Calculated properties

Q: What does LAK give for TaVO4 [#119] ((110)-plane biaxial strain: -3%)?
A: The volume is 12.1 Å³ per atom.

Task: estimate the PET-OMat-S+D3(BJ) (machine-learned potential) result for antimony(III) selenide (Sb2Se3) [#12].
Answer: volume 26.7 Å³ per atom
Experiment gives Sb2Se3 (Pnma) a volume of 27.09 Å³/atom (diffraction).

Q: What does DFT (r2SCAN) give for ordered Cd0.5Zn0.5S0.5Se0.5 [#156]?
A: The volume is 23.9 Å³ per atom.

Task: estimate the PET-OMat-S (machine-learned potential) result for ordered BaZr0.5Ti0.5O3 [#225].
Answer: volume 14.1 Å³ per atom

Q: What does PET-OMat-S (machine-learned potential) give for ordered In0.5Al0.5As0.5Sb0.5 [#25]?
A: The volume is 23.6 Å³ per atom.

Task: estimate the PET-OMat-S (machine-learned potential) result for Li2CuW2O8 [P-1] (-3% uniaxial strain along [100]).
Answer: volume 11.1 Å³ per atom
In experiments on unstrained Li2CuW2O8 (P-1), the volume is 10.64 Å³/atom (diffraction).

Q: What does PW91 give for β-cristobalite silicon dioxide [#227] ((110)-plane biaxial strain: -1%)?
A: The volume is 17.4 Å³ per atom.
Experiment gives unstrained SiO2 (Fd-3m) a volume of 15.04 Å³/atom (diffraction).

Q: What does DFT (PBEsol) give for In3P2As [I-4m2]?
A: The volume is 26.3 Å³ per atom.

Task: estimate the r2SCAN+rVV10 result for α-LiFeO2-type lithium indium oxide ((001)-plane biaxial strain: +3%).
Answer: volume 11.0 Å³ per atom

Q: What does DFT (PBEsol) give for CoBa2HgO4 [#123]?
A: The volume is 17.4 Å³ per atom.

Task: estimate the DFT (PBE) result for TiSiO4 [Cmmm].
Answer: volume 9.3 Å³ per atom

Q: What does DFT (PBEsol) give for Bi4PO4I [#12] ((001)-plane biaxial strain: -0.75%)?
A: The volume is 19.1 Å³ per atom.